First-principles data

- Cs2CaCl2I2 [I4/mmm, No. 139], under uniaxial strain of +3% in the [100] direction, other dimensions fixed: r2SCAN meta-GGA lowest optical phonon at the zone centre (negative if imaginary) 29.85 cm⁻¹, mean electronic relative permittivity 2.791, long-wavelength refractive index (mean over directions) 1.671
- Ca2Au2CoNiP4 [C222, No. 21]: HSE06 hybrid DFT formation energy -0.6 eV per atom
- CdSc4C2S [P-6m2, No. 187]: DFT (PBEsol) density of states within about 0.2 eV of the Fermi level 0.619 states/eV per atom, shear modulus (Hill average) 39.65 GPa, Young's modulus (Hill average) 104.2 GPa, elastic constant C11 200.3 GPa, elastic constant C12 61.64 GPa, elastic constant C13 39.90 GPa
- GeSi2 [P3m1], -1.2% uniaxial strain along [0001]: DFT (PBEsol) computed smallest direct gap 1.020 eV
- Ga2SbSe4 [I4/m, No. 87]: PET-OMAD-S (machine-learned potential) (remark: without LO-TO splitting) highest zone-center phonon frequency 275 cm⁻¹
- RbK3N4F2 [Cm, No. 8]: DFT-LDA density of states within about 0.2 eV of the Fermi level 0.421 states/eV per atom
- CaSnS2 [P4/mmm, No. 123]: SevenNet-l3i5 (machine-learned potential) formation energy -1.3 eV per atom
- Sr2MgO2ClBr [I4mm]: MACE-MPA-0 (machine-learned potential) (remark: without LO-TO splitting) highest zone-center phonon frequency 530 cm⁻¹
- ZrSnSSe3 [P3m1, No. 156], at 1.5 gigapascals: optB88-vdW computed smallest direct gap 0.847 eV
- Y2VIr3 [R-3m]: r2SCAN meta-GGA density of states within about 0.2 eV of the Fermi level 0.555 states/eV per atom
- Mg4GaSn [P4/mmm, No. 123]: DFT (PBEsol) resistivity times mean free path, ρλ (in the basal plane) 17.90 10⁻¹⁶ Ω m², resistivity times mean free path, ρλ (along c) 18.40 10⁻¹⁶ Ω m², Poisson's ratio (Hill average) 0.239, longitudinal speed of sound in a polycrystal 4.915 km/s, transverse speed of sound in a polycrystal 2.877 km/s, elastic Debye temperature 329.6 K
- Si3Ge2Sn [I-4m2, No. 119], -2.4% uniaxial deformation along [001]: PET-OMat-S (machine-learned potential) volume 23 Å³ per atom
- alpha-Ta2C [P-3m1], +2.4% shear strain between [11-20] and [1-100]: OFR2 (remark: doubtful) mean Fermi velocity 4.182 10⁵ m/s
- orthorhombic SiS2 [Ibam, No. 72]: optPBE-vdW volume 26 Å³ per atom [experiment: volume = 24.96 Å³/atom (diffraction)]
- Pb2SnS3 [Pmmn, No. 59]: HSE06 hybrid DFT volume 27 Å³ per atom
- Mg3V2O8 [Cmce, No. 64], -1% (001) biaxial strain: DD-RSH-CAM computed smallest direct gap 7.025 eV [experiment: unstrained Mg3V2O8 (Cmce): optical gap = 3.85 eV (fundamental absorption boundary, optical absorption)]
- Ga5AgS8 [F-43m, No. 216]: PET-MAD-S 1.6 (machine-learned potential) bulk modulus 83 GPa
- ordered Sn1.5Ge1.5C2 [R3m, No. 160]: PET-OMat-S (machine-learned potential) formation energy 0.9 eV per atom
- La2Ti4PdRh3 [Amm2]: TPSS density of states within about 0.4 eV of the Fermi level 0.902 states/eV per atom
- TaCu3 [P4/mmm], on the lattice of FeCu3: DFT-LDA density of states within about 0.4 eV of the Fermi level 1.303 states/eV per atom
- MoVS2Se2 [P-6m2, No. 187]: r2SCAN+D3(BJ) net magnetic moment 0.2 μB per atom
- ZrVW [Imma, No. 74]: r2SCAN meta-GGA volume 17 Å³ per atom
- Mn3Pt [P4mm]: HSE06 hybrid DFT (remark: not the ground state) net magnetic moment 0.0 μB per atom
- WMo8 [I4/mmm], +3.6% biaxial strain in the (100) plane, other dimensions held: EAM (force field) (remark: without LO-TO splitting) highest zone-center phonon frequency 229 cm⁻¹
- stannite Cu2CdGeSe4: B3PW91 computed band gap 1.1 eV [experiment: band gap = 1.2 eV (α, stannite type)]
- MnHfF6 [R-3, No. 148]: MVS net magnetic moment 0.6 μB per atom
- Heusler FeCo2Ge [Fm-3m, No. 225], under uniaxial strain of +1.6% in the [111] direction, other dimensions fixed: HSE06 hybrid DFT computed band gap 0.0 eV
- Ir2In2B [Immm, No. 71]: HSE06 hybrid DFT density of states within about 0.2 eV of the Fermi level 0.263 states/eV per atom, shear modulus (Hill average) 72.38 GPa, Young's modulus (Hill average) 189.9 GPa, Poisson's ratio (Hill average) 0.311, longitudinal speed of sound in a polycrystal 4.486 km/s, transverse speed of sound in a polycrystal 2.347 km/s
- Ru2Rh4In5Ga [I4mm, No. 107], +2% uniaxial deformation along [110]: DFT (PBEsol) volume 16 Å³ per atom
- LiN3 [R-3m, No. 166]: MS2 (remark: doubtful: it includes the strain energy of another functional's geometry) formation energy 0.0 eV per atom [experiment: LiN3 (C2/m): formation enthalpy = 10.8 kJ/mol (298 K)]
- WNi4 [I4/m], +1.2% uniaxial strain along [110]: r2SCAN meta-GGA density of states within about 0.2 eV of the Fermi level 0.860 states/eV per atom, energy relative to the unstrained cell 1.140 meV/atom, uniaxial stress, positive in tension 2.806 GPa
- CuRh2 [P-3m1], on the lattice of IrRh2: r2SCAN meta-GGA computed band gap 0.0 eV